Calculated properties

formula & space group & system & functional & result & experiment \\
\hline
3R-AgInO$_{2}$ & - & - & r2SCAN & lattice constant a 3.290 angstrom; c 18.96 angstrom; density 7.139 g/cm^3; average distance from each atom to its closest neighbor 2.107 angstrom; average nearest-neighbor distance around In (CN = 6) 2.184 angstrom & a = 3.276, c = 18.875 Å (3-layer polytype, powder X-ray diffraction) \\
2H-WTe$_{2}$ & - & - & r2SCAN+rVV10 & lattice constant a 3.539 angstrom; c 14.21 angstrom; density 9.460 g/cm^3; average distance from each atom to its closest neighbor 2.723 angstrom; average nearest-neighbor distance around Te (CN = 3) 2.723 angstrom & WTe2 (Pmn21): density = 9.4 g/cm³ \\
Zn$_{3}$PdAg & C2/c & under 2.5 GPa & r2SCAN & lattice constant a 4.609 angstrom; b lattice parameter 13.94 angstrom; c 4.716 angstrom; density 9.463 g/cm^3; average distance from each atom to its closest neighbor 2.636 angstrom; smallest first-neighbour distance of zinc 2.606 angstrom & - \\
BaSrMgAs$_{2}$ & Cmc2$_{1}$ & - & r2SCAN & lattice constant a 4.543 angstrom; b lattice parameter 17.57 angstrom; c 7.668 angstrom; density 4.333 g/cm^3; average distance from each atom to its closest neighbor 2.899 angstrom & - \\